HSE06 gives CuGeBi (F$\bar{4}$3m) a computed energy band gap of 0.00 eV.
As measured, unstrained SnS (alpha-SnS, orthorhombic Pnma) has a band gap of 1.05 eV. HSE06 gives α-SnS (Pnma) (+3% biaxial strain in the (001) plane) a computed energy band gap of 1.54 eV.
r2SCAN+rVV10 gives TaCo$_{2}$Ni (P4/mmm) a computed energy band gap of 0.00 eV.
Experimentally, BaTiO3 (perovskite, P4mm) has a band gap of 3.3 eV (approximate). LDA gives BaTiO3 (Amm2) a computed energy band gap of 2.20 eV.
HSE06+D3(BJ) predicts that Ti$_{2}$Nb$_{2}$SeS (Imma) (shear strain of +1.12% between the [010] and [001] directions) has a computed energy band gap of 0.00 eV.
In experiments on MnCo2Ge (L21 Heusler, Fm-3m) at ambient pressure, the band gap is 0 eV (metallic, no gap). r²SCAN gives MnCo$_{2}$Ge (Fm$\bar{3}$m) (external pressure of 5 GPa) a computed energy band gap of 0.00 eV.
HISS gives Au2CrO2 (P-3m1) (+1% biaxial strain in the (0001) plane) a computed energy band gap of 0.00 eV.
HSE06 predicts that sinoite (Si$_{2}$N$_{2}$O) (shear strain of +2.25% between the [001] and [100] directions) has a computed energy band gap of 6.57 eV.
HSE06 predicts that B3AlP3Sb (Cm) has a computed energy band gap of 0.92 eV.
evGW0@PBEsol gives Al$_{5}$AsSb$_{4}$ (I$\bar{4}$) (external pressure of 0.5 GPa) a computed energy band gap of 1.66 eV.
rSCAN gives Ga$_{4}$PAsSb$_{2}$ (P$\bar{4}$m2) (at the lattice parameters of In$_{4}$PAsSb$_{2}$) a computed energy band gap of 0.00 eV.
r2SCAN+rVV10 gives MgNb$_{2}$Ni$_{3}$ (P4/mmm) a computed energy band gap of 0.00 eV.
HISS gives Sn2SiGe2 (R3m) (at 6 GPa) a computed energy band gap of 0.00 eV.
In experiments on unstrained HgS (P3221), the band gap is 2.27 eV (roughly, an optical gap, at an unstated temperature). PBEsol+D3(BJ) gives cinnabar (HgS) (P3$_{2}$21) (+1.5% strain along the [0001] axis, no transverse cell relaxation) a computed energy band gap of 1.38 eV.
HSE06 predicts that TlInS (Cmcm) ((001) plane strained biaxially by -2.4%) has a computed energy band gap of 0.00 eV.
HSE06 gives AlIn$_{3}$Se$_{4}$ (Pm$\bar{3}$m) a computed energy band gap of 0.00 eV.